Computed values

GGA-PBE predicts that pyrite iron disulfide (Pa-3) has a magnetic moment per atom of 0.00 μB per atom. HSE gives TiGeSiO6 (Cc) a magnetic moment per atom of 0.00 μB per atom. r²SCAN predicts that MnNi2Be (P4/mmm) has a maximum local magnetic moment of 3.56 μB, a μ_0M_s of 0.00 T, a spin polarization ratio at the Fermi energy (absolute value) of 0.0 % and an E(lowest non-FM order) − E(FM) of -247 meV per magnetic atom. r²SCAN gives FeNpO4 (P2/c) a magnetic moment per atom of 0.00 μB per atom. r2SCAN+D4 gives NO3 (nitrate radical) (Fmmm) (spin-restricted) an E_f of 0.08 eV atom⁻¹. GGA-PBE predicts that LuB3O6 (Cc) has a magnetic moment per atom of 0.00 μB per atom. r²SCAN gives WNi3P2 (P2_1/m) a volume per atom of 11.7 Å^3/atom. r²SCAN gives Nb3Co5Ga (P6_3/mcm) an E_f of -0.16 eV atom⁻¹. r²SCAN predicts that NaLiSi2O5 (C222_1) has a volume per atom of 11.8 Å^3/atom. r²SCAN predicts that Li4SiSe4 (I-42m) has a calculated band gap of 3.46 eV. r²SCAN gives double perovskite Cs2NaScCl6 (Fm-3m) an E_f of -2.41 eV atom⁻¹. Experiment gives LaVO4 (P21/c) a volume of 13.90 Å³/atom (293 K, diffraction). GGA-PBE gives tetragonal lanthanum vanadate a volume per atom of 15.5 Å^3/atom. r²SCAN gives Ba3GaGeH5 (R3m) a magnetic moment per atom of 0.00 μB per atom. PBEsol+U+V gives Fe2GeO5 (P1) (element: Fe) an average U value from linear response theory of 6.16 eV, a mean linear-response V (metal–ligand) of 1.02 eV and a PBEsol+U+V d-orbital weight at the VBM of 13 %. GW (G₀W₀@r2SCAN) predicts that K2BeSnTe4 (I-42m) (start: r²SCAN) has a calculated band gap of 1.87 eV. r²SCAN predicts that Li2CuHfO4 (C2/m) has a maximum local magnetic moment of 0.60 μB, a μ_0M_s of 0.00 T and an E(lowest non-FM order) − E(FM) of -58.5 meV per magnetic atom.